Longitudinal speed of sound: calculated and measured

alpha-HIO3
- calculated, r²SCAN+rVV10: 3.43 km/s
- expt.: 2.4 km/s (α, single crystal)
- expt.: 2.44 km/s (α)

herzenbergite (SnS)
- calculated, r²SCAN: 3.14 km/s
- calculated, LDA: 3.82 km/s
- calculated, optB86b-vdW: 3.53 km/s
- calculated, GGA-PBE: 3.06 km/s
- calculated, AM05: 3.41 km/s
- calculated, vdW-DF3-opt2: 3.53 km/s
- calculated, GGA-PBEsol: 3.66 km/s
- calculated, vdW-DF2: 2.84 km/s
- expt.: 3715 m/s, or 3.715 km/s (ultrasonic pulse echo)

zinc-blende ZnS (F-43m)
- calculated, RPBE: 5.2 km/s
- calculated, GGA-PBEsol: 5.461 km/s
- calculated, LAK: 5.54 km/s
- calculated, PET-OMAD-S (machine-learned potential): 5.343 km/s
- calculated, PET-OMAD-S+D3(BJ) (machine-learned potential): 5.382 km/s
- calculated, PET-MAD-S 1.6 (machine-learned potential): 5.407 km/s
- calculated, r²SCAN: 5.55 km/s
- calculated, optB88-vdW: 5.3 km/s
- expt.: 5.51 km/s (β)
- expt.: 5.398 km/s (295 K, Voigt-Reuss-Hill average of measured elastic constants)

chalcopyrite AgGaTe2
- calculated, WC: 3.497 km/s
- calculated, GGA-PBE: 3.404 km/s
- calculated, GGA-PBEsol: 3.49 km/s
- calculated, PET-MAD-S 1.6 (machine-learned potential): 3.403 km/s
- calculated, MACE-MPA-0 (machine-learned potential): 3.152 km/s
- calculated, PET-OMat-S (machine-learned potential): 3.281 km/s
- calculated, LDA: 3.616 km/s
- calculated, r²SCAN: 3.472 km/s
- expt.: 2.99 km/s

Nb4AlC3 MAX phase
- calculated, r²SCAN: 7.88 km/s
- expt.: 6611 m/s, or 6.611 km/s (approximate, probably nonstoichiometric)
- expt.: 7700 m/s, or 7.7 km/s (approximate, highly textured sample)

CsCl (Pm-3m)
- calculated, PBE+D3(BJ): 2.793 km/s
- calculated, PET-MAD-S 1.6 (machine-learned potential): 3.823 km/s
- calculated, LDA: 3.129 km/s
- expt.: 2.809 km/s (CsCl type, 298 K, Hill average from single-crystal constants, ultrasonic pulse)
- expt.: 2.82 km/s (CsCl type, 286 K, Hill average from single-crystal constants, ultrasonic pulse)

w-BN
- calculated, rVV10: 15.91 km/s
- calculated, GGA-PBEsol: 16.09 km/s
- calculated, MACE-MPA-0 (machine-learned potential): 15.29 km/s
- calculated, r²SCAN: 16.33 km/s
- calculated, GGA-PBE: 16 km/s
- calculated, PW91: 16.02 km/s
- calculated, rev-vdW-DF2: 16 km/s
- calculated, LDA: 16.23 km/s
- expt.: 16000 m/s, or 16 km/s (wurtzite, orientational average, inelastic X-ray scattering)

hcp Y (P63/mmc)
- calculated, LDA: 3.97 km/s
- calculated, SCAN: 4.19 km/s
- calculated, GGA-PBE: 4.126 km/s
- calculated, vdW-DF-cx: 3.94 km/s
- calculated, GGA-PBEsol: 4.07 km/s
- calculated, vdW-DF3-opt2: 3.96 km/s
- calculated, r²SCAN: 4.098 km/s
- calculated, r²SCAN+rVV10: 4.26 km/s
- expt.: 4.1 km/s (293 K)
- expt.: 4280 m/s, or 4.28 km/s (α)